Computed values

Formula  Space group  Case  Theory  Remark  Result  experiment
ferroelectric lithium niobate  -  uniaxial ε_[0001] = +2.4%, ε_⊥ = 0  PBEsol  -  strain-induced change in total energy 4.277 meV per atom; axial stress under uniaxial loading (tensile positive) 5.340 GPa  -
magnesium aluminum selenide MgAl2Se4  P-42m  -  HSE06+BSE  -  index of refraction n at a wavelength of 589 nm accounting for electron-hole attraction 2.497  -
Cu2InGaSeS3  Cm  -  r2SCAN  -  V/N 20.6 Å³ per atom  -
Co7Al  Fm-3m  -0.75% uniaxial strain along [001]  MEAM (force field)  -  wavenumber of the lowest-lying optical phonon at the Brillouin zone centre (negative if imaginary) -68.29 cm-1  -
TiAgCu2 intermetallic  Fm-3m  -  r2SCAN  -  enthalpy of formation 0.02 eV per atom  -
lanthanum aluminum telluride LaAlTe2  Pm  -  PBEsol  -  V/N 28.1 Å³ per atom  -
titanium tantalum vanadium nitride TiTa3V2N6  R32  at the lattice parameters of TiTa3Nb2N6  r2SCAN  -  calculated bandgap 0.00 eV  -
CsMg4PAs2  P4/mmm  under biaxial strain of +2% in the (100) plane, other dimensions fixed  r2SCAN  -  strain-induced change in total energy 4.820 meV per atom; mean in-plane normal stress in the tension-positive convention 1.400 GPa  -
VWSi2C4  P3m1  -  MS-PBEl  -  calculated bandgap 0.00 eV  -
CaSnN2O8  C2/m  -  revTPSS  doubtful: it includes the strain energy of another functional's geometry  enthalpy of formation -0.72 eV per atom  -
MoZr2Se3Te3  Cm  -  BEEF-vdW  not the ground state  density of states within about 0.2 eV of the Fermi energy 0.432 states/eV per atom; spin polarization ratio near the Fermi energy 48.08 %; max. atomic spin moment m_s 1.805 μ_B  -
BiIn2SbTe6  Pm  -1.5% (001) biaxial strain  r²SCAN+D3(BJ)  -  strain-induced change in total energy 3.549 meV per atom; mean in-plane normal stress in the tension-positive convention -1.182 GPa  -
NiAs-type titanium arsenide  -  under 8 GPa  r2SCAN  -  density of states within about 0.2 eV of the Fermi energy 0.713 states/eV per atom; mean Fermi velocity ⟨v_F⟩ 3.341 10⁵ m/s; direction-averaged ω_p 3.675 eV; ω_p (basal plane) 3.190 eV; Drude plasma frequency for light polarized along c 4.489 eV; orientationally averaged ρλ figure of merit 12.72 10⁻¹⁶ Ω m²  -
NbTa2W3 intermetallic  Cmm2  -  PBEsol  -  aggregate compressional wave velocity V_P 4.733 km s⁻¹; shear sound speed (polycrystalline) 2.362 km s⁻¹; elastic Debye temperature θ_D 309.7 K  -
KTlTeSe4  Cm  +2.4% biaxial strain in the (001) plane  PET-OMat-S (machine-learned potential)  -  V/N 32.2 Å³ per atom  -
MgCd4SSe4  R3m  -  vdW-DF2  -  enthalpy of formation -0.81 eV per atom  -
Al2AsSb  P-4m2  +1.2% biaxial strain in the (001) plane  PBEsol  -  strain-induced change in total energy 2.042 meV per atom; mean in-plane normal stress in the tension-positive convention 1.059 GPa  -
pyrochlore Lu2Ti2O7  Fd-3m  +1% uniaxial strain along [001], other dimensions held  r2SCAN  -  strain-induced change in total energy 1.333 meV per atom; axial stress under uniaxial loading (tensile positive) 3.734 GPa  -
cubic titanium disulfide  Fd-3m  -2.25% (110) biaxial strain  GFN1-xTB (tight binding)  -  V/N 18.2 Å³ per atom  unstrained TiS2 (C2/m): volume 39.12 Å³/atom (diffraction)
CsK2AsO4  I-42m  under 5 GPa  r2SCAN  without LO-TO splitting  ω_max(Γ) 819 cm-1  -
Sc2Ga3N5  Imm2  -  PBEsol  -  wavenumber of the lowest-lying optical phonon at the Brillouin zone centre (negative if imaginary) 113.9 cm-1  -
BaAs2B2O7  R32  -  PBEsol  -  single-crystal elastic constant C13 55.46 GPa; single-crystal elastic constant C33 103.4 GPa; single-crystal elastic constant C44 25.04 GPa; VRH Poisson's ratio 0.305; aggregate compressional wave velocity V_P 5.673 km s⁻¹; shear sound speed (polycrystalline) 3.003 km s⁻¹  -
CsRbSrTe2O8  R3m  -  PBEsol  doubtful  hole effective mass (harmonic mean over directions) 6.828 mₑ  -
Ba3Y4O9  R-3  -  mTASK  -  electron effective mass 1.70 mₑ  -
ordered Ga0.2Al0.8As  I-4m2  -  WC  doubtful: it includes the strain energy of another functional's geometry  enthalpy of formation -0.44 eV per atom  -
zinc metasilicate (ZnSiO3)  R3c  -  HSE06  -  elastic Debye temperature θ_D 857.9 K  -
In8PAs5Sb2  R3m  -  PBEsol  -  G_VRH 23.85 GPa; polycrystalline Young's modulus (Hill) 62.12 GPa; single-crystal elastic constant C11 87.99 GPa; single-crystal elastic constant C12 37.48 GPa; single-crystal elastic constant C13 30.87 GPa; single-crystal elastic constant C33 97.10 GPa  -
Ru3ZnSiGe  I4/mmm  -  LDA  -  density of states within about 0.4 eV of the Fermi energy 0.612 states/eV per atom  -
EuMg6In2 intermetallic  P4/mmm  -  PET-OMat-S (machine-learned potential)  without LO-TO splitting  ω_max(Γ) 236 cm-1  -
ordered Mg0.25Cd0.75  I4/mmm  -  HSE06  doubtful  mean Fermi velocity ⟨v_F⟩ 13.79 10⁵ m/s  -
ScAl5N6  P31m  -  r²SCAN-L  -  electron effective mass 1.11 mₑ  -
CaPdH2  R-3m  -  PBEsol  -  calculated bandgap 0.38 eV  -